{"compound": "lead(II) oxide (PbO)", "space_group": "Fm-3m, cubic", "system": "same cell size and shape as BaO", "method": "r2SCAN", "Voigt–Reuss–Hill shear modulus [GPa]": 22.13, "E_Hill [GPa]": 55.76, "C11 [GPa]": 53.03, "C12 [GPa]": 31.49, "C44 [GPa]": 35.70}
{"compound": "YFe2Sn2", "space_group": "I4/mmm", "method": "PBEsol", "DOS near E_F (about ±0.2 eV) [states/eV per atom]": 0.730, "spin polarization near the Fermi level [%]": -25.91, "highest spin moment of any atom [μB]": 2.460}
{"compound": "Sc4RuCo2Zn", "space_group": "R-3m", "method": "r2SCAN+rVV10", "ΔE_f [eV atom⁻¹]": -0.37}
{"compound": "calcium titanium oxide (CaTi2O4)", "space_group": "Cmcm, orthorhombic", "system": "(001) biaxial strain, ε = +0.5%", "experiment": "CaTi2O4 (Cmcm): a = 3.136, b = 9.727, c = 9.976 Å (diffraction, on the paper's own axes)", "method": "r2SCAN", "lattice parameter along the a axis [Å]": 3.096, "lattice parameter b [Å]": 9.776, "lattice parameter c [Å]": 10.01, "theoretical density [g/cm³]": 4.380, "nearest-neighbor distance averaged over all atoms [Å]": 2.048, "minimum distance from Ti to its nearest neighbors [Å]": 1.964}
{"compound": "C6H4Te4", "space_group": "P21/c, monoclinic", "method": "rVV10", "Voigt–Reuss–Hill shear modulus [GPa]": 5.64, "E_Hill [GPa]": 14.81, "ω_max(Γ) of the simulation cell [cm⁻¹]": 3074, "Poisson's ratio (Voigt–Reuss–Hill average)": 0.313}
{"compound": "barium lead titanium oxide (Ba2PbTiO6)", "space_group": "Fm-3m, cubic", "method": "PBEsol", "ε(0)": 47.7}
{"compound": "Pb3Sn3Se4Te2", "space_group": "C2/m", "system": "+2.25% shear strain between [010] and [001]", "method": "r2SCAN", "nearest-neighbor distance averaged over all atoms [Å]": 3.070, "minimum distance from Pb to its nearest neighbors [Å]": 3.019, "longest center-to-vertex distance in the Pb coordination polyhedron [Å]": 3.177}
{"compound": "TaWMo2Co12 intermetallic", "space_group": "P-6m2, hexagonal", "system": "(0001) biaxial strain, ε = -2%", "method": "PBEsol", "DOS near E_F (about ±0.4 eV) [states/eV per atom]": 0.902, "spin polarization near the Fermi level [%]": -1.86, "highest spin moment of any atom [μB]": 0.231, "E(ε) − E(0) [meV per atom]": 17.99, "average in-plane stress (tensile positive) [GPa]": -13.31}
{"compound": "Ag4IrCu3 intermetallic", "space_group": "C2/m, monoclinic", "method": "SevenNet-0 (machine-learned potential)", "ΔE_f [eV atom⁻¹]": 0.22}
{"compound": "Nb3MoAl4 intermetallic", "space_group": "Amm2, orthorhombic", "method": "HSE06", "calculated bandgap energy [eV]": 0.00}
{"compound": "scandium aluminum nitride (Sc9Al3N2)", "space_group": "P-3m1, trigonal", "system": "(0001) biaxial strain, ε = -1.5%", "method": "PBEsol", "DOS near E_F (about ±0.4 eV) [states/eV per atom]": 0.735, "E(ε) − E(0) [meV per atom]": 5.897, "average in-plane stress (tensile positive) [GPa]": -3.506}
{"compound": "Sc3InTe6", "space_group": "R3m", "method": "r2SCAN+D3(BJ)", "atomic volume [Å3/atom]": 30.4}
{"compound": "Ru7Al2 intermetallic", "space_group": "P-3m1, trigonal", "method": "PET-OMat-S (machine-learned potential)", "Voigt–Reuss–Hill shear modulus [GPa]": 92.28, "E_Hill [GPa]": 244.9, "C11 [GPa]": 402.6, "C12 [GPa]": 189.0, "C13 [GPa]": 134.5, "C33 [GPa]": 406.8}
{"compound": "Ir6LiAl5", "space_group": "Cmmm", "system": "+0.5% uniaxial strain along [001]", "method": "PBEsol", "remark": "doubtful", "E(ε) − E(0) [meV per atom]": 0.297}
{"compound": "C30H32N2O2", "space_group": "P-1, triclinic", "system": "under 4 GPa pressure", "method": "PET-MAD-S 1.6+D3(BJ) (machine-learned potential)", "remark": "without LO-TO splitting", "ω_max(Γ) [cm⁻¹]": 3220}
{"compound": "TiRh3 intermetallic", "space_group": "Pm-3m, cubic", "system": "(110) biaxial strain, ε = +3.6%", "method": "LDA", "avg. Fermi velocity v_F [10⁵ m/s]": 3.637}
{"compound": "Mg4ZrAg5 intermetallic", "space_group": "P4/mmm, tetragonal", "system": "(110) biaxial strain, ε = +1%", "method": "SevenNet-0 (machine-learned potential)", "atomic volume [Å3/atom]": 19.1}
{"compound": "BaSc2S4O12", "space_group": "P-1", "system": "on the lattice of BaSc2Se4O12", "method": "HSE06", "calculated bandgap energy [eV]": 5.13}
{"compound": "Pd8Mn intermetallic", "space_group": "I4/mmm, tetragonal", "system": "ferromagnetic", "method": "PBEsol", "calculated bandgap energy [eV]": 0.00}
{"compound": "cesium platinum arsenide (Cs2PtAs2)", "space_group": "Cmcm, orthorhombic", "method": "r2SCAN", "atomic volume [Å3/atom]": 34.5}
{"compound": "In5P2Sb3", "space_group": "Imm2, orthorhombic", "method": "CAM-B3LYP", "calculated smallest direct gap [eV]": 2.580}
{"compound": "AgTlO2", "space_group": "R-3m", "system": "+3.6% biaxial strain in the (11-20) plane, other dimensions held", "method": "SevenNet-l3i5 (machine-learned potential)", "E(ε) − E(0) [meV per atom]": 30.89, "average in-plane stress (tensile positive) [GPa]": 7.359}
{"compound": "Rh2CoAl2", "space_group": "I4/mmm", "method": "r2SCAN", "theoretical density [g/cm³]": 7.814, "nearest-neighbor distance averaged over all atoms [Å]": 2.536, "lattice parameter along the a axis [Å]": 3.136, "lattice parameter c [Å]": 13.77, "mean Rh-site bond distance (CN = 14) [Å]": 2.780}
{"compound": "C22H18O2", "space_group": "P-1, triclinic", "system": "under 3 GPa pressure", "method": "LDA", "remark": "doubtful", "hole eff. mass (directional harmonic avg.) [mₑ]": 3.127}